Computed values

DFT (r2SCAN) run on Hf (Im-3m) finished: V/N = 22 Å^3/atom; vs experiment: Hf (P63/mmc): volume 22.38 Å³/atom (diffraction)
DFT-PBEsol run on MgTaCo4Ga2 (P4/mmm), +1.5% uniaxial strain along [110] finished: V/N = 12 Å^3/atom
MACE-MPA-0 (machine-learned potential) run on LaSH (P-6m2), under 12 GPa pressure finished: V/N = 16 Å^3/atom
DFT-PBEsol run on SrSbS4 (P-1), +1.5% (001) biaxial strain finished: V/N = 25 Å^3/atom
SevenNet-l3i5+D3(BJ) (machine-learned potential) run on SbICl6 (P-42_1m) finished: V/N = 33 Å^3/atom
rigid-ion Morse (force field) run on TiAl2BaO6 (R3), ordered R3 structure with 67% unlike-atom pairs finished: V/N = 14 Å^3/atom
EAM (force field) run on Ni7Ta (Fm-3m) finished: V/N = 11 Å^3/atom
PET-MAD-S 1.6 (machine-learned potential) run on CuTiB (P-3m1) finished: V/N = 12 Å^3/atom